C4H6MnO5 (Pna21): calculated and measured properties

Volume. Calculations give 9.8 Å³/atom with r2SCAN+U+rVV10. Experiment gives 9.87 Å³/atom (293 K, diffraction).